## CdMgO3Zn [P-3m1, #164], biaxial ε∥ = +1%, (11-20) plane
PBEsol results
unit cell dimension c: 15.55 Å
mass density: 6.418 g cm⁻³
average nearest-neighbour interatomic distance: 2.166 Å
shortest Zn nearest-neighbour distance: 2.137 Å
distance from zinc to the furthest atom in its first coordination sphere: 2.210 Å
strain perpendicular to the (11-20) plane: -0.860 %

## Cl2Cu [Fm-3m, #225]
GFN1-xTB (tight binding) results
atomic volume: 18.9 Å³/atom
expt.: Cl2Cu (C2/m): volume 21.92 Å³/atom (diffraction)

## Se5TaV [Pm, #6], biaxial ε∥ = +2%, (001) plane
PET-OMat-S+D3(BJ) (machine-learned potential) results
atomic volume: 28.3 Å³/atom

## GeC [Pm], -1% uniaxial strain along [100]
PET-OMat-S (machine-learned potential) results
atomic volume: 12.7 Å³/atom

## Si8Ta7Zr [Pmmm, #47]
PBEsol results
theoretical energy gap: 0.00 eV

## NiPtSi2 [Pmc21, #26]
r2SCAN results
near-Fermi-level density of states (DOS, window half-width ≈ 0.2 eV): 0.220 states/eV per atom

## Ba2InO6V [P4/mmm, #123]
PET-OMat-S (machine-learned potential) results
atomic volume: 14.2 Å³/atom

## ordered Mg0.5Zn0.5O [P3m1, #156]
BLYP results
Voigt–Reuss–Hill shear modulus: 48.26 GPa
modulus of elasticity (Hill average): 127.1 GPa
C11: 187.3 GPa
C12: 90.55 GPa
C13: 76.93 GPa

## ordered Sn0.25Si0.75O2 [P-4m2, #115]
PBEsol results
lowest ω_opt(Γ) (< 0 if imaginary): -131.3 1/cm

## FeMg6NiO8 [Fm-3m, #225]
PBE results
remark: not the ground state
mass density: 4.202 g cm⁻³
average nearest-neighbour interatomic distance: 2.113 Å
lattice parameter a: 8.499 Å
average nearest-neighbor distance at the 6-coordinate Fe site: 2.093 Å

## NaCl-type SYb
HSE06 results
theoretical minimum direct band gap: 1.104 eV

## InN [P-6m2, #187], WC-type starting geometry
r²SCAN+D3(BJ) results
near-Fermi-level density of states (DOS, window half-width ≈ 0.2 eV): 0.087 states/eV per atom

## beta-BeO, biaxial ε∥ = -1%, (001) plane
PBE results
lowest ω_opt(Γ) (< 0 if imaginary): 182.4 1/cm
average ε∞: 3.019
expt.: unstrained BeO (P63mc): electronic permittivity 2.93 (infrared Lorentz oscillator parameter)

## CuAg2TeS3I [Cm]
rSCAN results
theoretical minimum direct band gap: 1.002 eV

## ordered GeS0.2Se0.2Te0.6 [I4mm, #107]
PBE results
mass density: 5.531 g cm⁻³
average nearest-neighbour interatomic distance: 2.675 Å
lattice parameter a: 4.155 Å
unit cell dimension c: 29.80 Å
average nearest-neighbor distance at the 6-coordinate Ge site: 2.964 Å

## MgPb2S2Se [Imm2, #44]
GW (G₀W₀@PBE) results
theoretical energy gap: 1.16 eV